{"formula": "perovskite terbium manganite", "xc": "SCAN", "V/N [Å3/atom]": 11.2, "experiment": "volume 11.43 Å³/atom (diffraction)"}
{"formula": "orthorhombic samarium chromite", "xc": "SCAN", "V/N [Å3/atom]": 11.2, "experiment": "SmCrO3 (Pm-3m): volume 11.50 Å³/atom (diffraction)"}
{"formula": "EuGa2Se4", "sg": "Fddd", "xc": "vdW-DF2", "V/N [Å3/atom]": 29.2, "experiment": "volume 26.18 Å³/atom (diffraction)"}
{"formula": "ThOSe", "sg": "P4/nmm", "xc": "AM05", "V/N [Å3/atom]": 18.6, "experiment": "volume 19.10 Å³/atom (diffraction)"}
{"formula": "perovskite potassium magnesium fluoride", "sg": "Pm-3m", "xc": "rVV10", "V/N [Å3/atom]": 12.9, "experiment": "volume 12.67 Å³/atom (diffraction)"}
{"formula": "potassium vanadium oxide (KV4O10)", "sg": "Cmcm", "xc": "optB88-vdW", "V/N [Å3/atom]": 13.3, "experiment": "volume 13.26 Å³/atom (diffraction)"}
{"formula": "α-lithium iridate", "sg": "C2/m", "xc": "revPBE+D3", "V/N [Å3/atom]": 8.8}
{"formula": "zircon dysprosium vanadate", "xc": "PBEsol", "V/N [Å3/atom]": 13.1, "experiment": "volume 13.34 Å³/atom (diffraction)"}
{"formula": "eulytine-type bismuth germanate", "xc": "PBE0", "V/N [Å3/atom]": 15.7, "experiment": "volume 15.22 Å³/atom (diffraction)"}
{"formula": "grossular garnet Ca3Al2Si3O12", "xc": "BLYP", "V/N [Å3/atom]": 10.9, "experiment": "volume 10.40 Å³/atom (diffraction)"}
{"formula": "LaNiC2", "sg": "Amm2", "xc": "PBE+D3", "V/N [Å3/atom]": 13.6}
{"formula": "cesium silver vanadium sulfide (Cs2AgVS4)", "sg": "Fddd", "xc": "PBE", "V/N [Å3/atom]": 32.8, "experiment": "volume 30.87 Å³/atom (diffraction)"}
{"formula": "Ba3Bi2TeO9", "sg": "P-3c1", "xc": "HSE06+D3", "V/N [Å3/atom]": 15.9, "experiment": "volume 16.41 Å³/atom (diffraction)"}
{"formula": "HoAu2", "sg": "I4/mmm", "xc": "revTPSS", "V/N [Å3/atom]": 19.9, "experiment": "volume 20.15 Å³/atom (diffraction)"}
{"formula": "Heusler Ni2MnSn", "xc": "PBE", "V/N [Å3/atom]": 13.9, "experiment": "volume 13.85 Å³/atom (diffraction)"}
{"formula": "α-lithium nitride", "xc": "RPBE", "V/N [Å3/atom]": 11.5, "experiment": "volume 11.36 Å³/atom (diffraction)"}
{"formula": "RbAg2SbS4", "sg": "P3221", "xc": "B3LYP", "V/N [Å3/atom]": 29.1, "experiment": "volume 26.49 Å³/atom (diffraction)"}
{"formula": "daubréelite (iron chromium sulfide)", "xc": "revTPSS", "V/N [Å3/atom]": 17.2, "experiment": "volume 17.83 Å³/atom (diffraction)"}
{"formula": "Sm-Pd-Al compound SmPd2Al3", "sg": "P6/mmm", "xc": "PBEsol", "V/N [Å3/atom]": 17.5, "experiment": "volume 17.76 Å³/atom (diffraction)"}
{"formula": "B2 ScAl", "sg": "Pm-3m", "xc": "HSE06+D3", "V/N [Å3/atom]": 18.0}
{"formula": "Pb2Nb2O3(SeO3)4", "sg": "C2/c", "xc": "rVV10", "V/N [Å3/atom]": 16.0, "experiment": "volume 15.45 Å³/atom (293 K, diffraction)"}
{"formula": "defect chalcopyrite CdIn2Te4", "sg": "I-4", "xc": "HSE06", "V/N [Å3/atom]": 36.4, "experiment": "volume 34.10 Å³/atom (diffraction)"}
{"formula": "Rh-Ti-Sn compound Rh2TiSn", "sg": "I4/mmm", "xc": "HSE06+D3", "V/N [Å3/atom]": 14.7}
{"formula": "AgBiP2S6", "sg": "P-1", "xc": "HSE06", "remark": "it relaxed far from the starting structure", "V/N [Å3/atom]": 24.4, "experiment": "volume 21.67 Å³/atom (293 K, diffraction)"}
{"formula": "titanium tetrabromide", "sg": "Pa-3", "xc": "HSE06", "V/N [Å3/atom]": 46.7, "experiment": "volume 35.67 Å³/atom (diffraction)"}
{"formula": "potassium ferrite", "sg": "Pbca", "xc": "revPBE+D3", "V/N [Å3/atom]": 15.7, "experiment": "volume 15.55 Å³/atom (diffraction)"}
{"formula": "A15 Nb3Al", "sg": "Pm-3n", "xc": "RPBE", "V/N [Å3/atom]": 17.9}
{"formula": "tetraindium tritelluride", "sg": "Pnnm", "xc": "RPBE", "V/N [Å3/atom]": 36.5, "experiment": "volume 31.62 Å³/atom (diffraction)"}
{"formula": "yttrium chloride", "sg": "C2/m", "xc": "BEEF-vdW", "V/N [Å3/atom]": 32.7, "experiment": "volume 31.05 Å³/atom (diffraction)"}
{"formula": "B31 nickel monosilicide", "xc": "BLYP", "V/N [Å3/atom]": 12.9, "experiment": "volume 12.09 Å³/atom (diffraction)"}
{"formula": "K2Te", "sg": "Fm-3m", "xc": "r²SCAN-L", "V/N [Å3/atom]": 44.7, "experiment": "volume 45.15 Å³/atom (diffraction)"}
{"formula": "GdNi", "sg": "Cmcm", "xc": "PET-OMat (a learned potential that was trained on PBE), at its own relaxed structure and not DFT's", "V/N [Å3/atom]": 20.6, "experiment": "volume 20.62 Å³/atom (diffraction)"}